Computed values

When L10 VIr in P4/mmm is calculated with r2SCAN, the volume is 13.7 Å³/atom. When it is measured, the volume is 14.00 Å³/atom (diffraction).
We ran r2SCAN on Sc3Zr3FeSb2 in P-62m and found that its states at the Fermi level per eV per atom of its element (Sc 3d) is 0.48, its states at the Fermi level per eV per atom of its element (Zr 4d) is 0.70, its states at the Fermi level per eV per atom of its element (Fe 3d) is 0.42, its states at the Fermi level per eV per atom of its element (Sb 5s) is 0.005 and its states at the Fermi level per eV per atom of its element (Sb 5p) is 0.078.